Calculations on tetragonal MoKLiSe4 (I-4) with r2SCAN+rVV10 yield a computed electronic band gap of 1.55 eV.
Calculations on Ba3SrO4 (Pm-3m) with DSH yield a computed electronic band gap of 4.89 eV.
With PET-OMat-S (machine-learned potential), we obtain for V2Pd (P4/nmm) an incompressibility of 173 GPa.
Calculations on Ba6HfO8 (Fm-3m) with LAK yield a computed electronic band gap of 2.51 eV.
Calculations on tetragonal PbZr2HfO8 (I-42m) (at 5 GPa) with r2SCANh yield a computed direct gap E_g,dir of 3.553 eV.
With PBEsol, we obtain for tetragonal Mg2TeSe (P4/nmm) (2 + 2 superlattice) a computed electronic band gap of 0.93 eV.
Calculations on SnZr2S3Se3 (P3m1) with HSE06+D3(BJ) yield an average volume per atom of 22.8 Å³/atom.
With BEEF-vdW, we obtain for trigonal WSrF6 (P312) a computed electronic band gap of 0.00 eV.
Calculations on MgLa2Zn (Fm-3m) with WC yield an average volume per atom of 27.3 Å³/atom.
When Al2BaO4 (P63) is measured, the optical gap is 6.5 eV (roughly, at 10 K, by ultraviolet excitation spectroscopy, on a powder). With HSE06, we obtain for high-temperature hexagonal Al2BaO4 (+5.4% shear strain between [1-100] and [0001]) a computed direct gap E_g,dir of 5.887 eV.
With r2SCAN, we obtain for RbIBrCl (R3m) an average high-frequency dielectric constant of 3.348, an orientationally averaged refractive index in the long-wavelength limit of 1.830 and a birefringence Δn (n_e − n_o) of 0.544.
Calculations on Na2ZnSiTe4 (I-4) with HSE06 yield an E_form of -0.61 eV per atom.
Calculations on tetragonal TiSrSb (I4/mmm) (+1% biaxial strain in the (110) plane) with r2SCAN yield a relative change in the (110) interplanar spacing of -0.355 %.
Calculations on monoclinic BiPb2Cd2As3 (C2) with PET-MAD-S 1.6 (machine-learned potential) yield an E_form of -0.01 eV per atom.
With HISS+SOC, we obtain for Ca2HgSi (Fm-3m) an isotropic shear modulus μ (Hill approximation) of 33.46 GPa, a VRH Young's modulus of 80.13 GPa, a C11 of 91.18 GPa, a C12 of 20.66 GPa, a C44 of 32.30 GPa and a ν_VRH of 0.198.
With r2SCAN, we obtain for orthorhombic Ge2Sn4SiC (Amm2) (+1.6% uniaxial strain along [100]) an a of 4.191 Å, a lattice parameter b of 8.245 Å, a lattice parameter c of 11.72 Å, a D_calc of 5.416 g/cm3, an avg. NN distance r_NN of 2.340 Å and a shortest Ge–neighbor distance in the first coordination shell of 2.069 Å.
Calculations on monoclinic AlBN2 (Cm) (+1% biaxial strain in the (100) plane, other dimensions held) with MN15 yield a computed electronic band gap of 5.70 eV.
When Mn2O3 (cubic, Ia-3) is measured, the formation enthalpy is -958 kJ/mol (298 K). With BLYP, we obtain for corundum-type Mn2O3 (remark: doubtful: it includes the strain energy of another functional's geometry) an E_form of -1.73 eV per atom.
Calculations on orthorhombic Lu2S2Te (Immm) (on the lattice of Sc2S2Te) with LAK yield a computed direct gap E_g,dir of 2.121 eV.
With TASK, we obtain for rhombohedral Sn2CdPb2S5 (R-3m) a direction-averaged hole mass m_h (harmonic mean) of 0.254 m_e.
Calculations on monoclinic ThAg2Rb2O4 (C2/m) (on the lattice of Rb2Na2ThO4) with r2SCAN+D4 yield a lowest optical phonon frequency at Γ (imaginary shown as negative) of 52.97 cm^-1, an average high-frequency dielectric constant of 4.062 and an orientationally averaged refractive index in the long-wavelength limit of 2.015.
With PBE0, we obtain for GeSiN2O (Cm) (+1.5% biaxial strain in the (001) plane) a computed direct gap E_g,dir of 6.060 eV.
With r2SCAN, we obtain for hexagonal SrHOBr (P63mc) (remark: without LO-TO splitting) a highest-frequency Γ mode without LO–TO splitting of 3747 cm^-1.
Calculations on tetragonal Ni2ZrSi2 (I4/mmm) (-2.25% biaxial strain in the (110) plane, other dimensions held) with r2SCAN (remark: without LO-TO splitting) yield a highest-frequency Γ mode without LO–TO splitting of 540 cm^-1.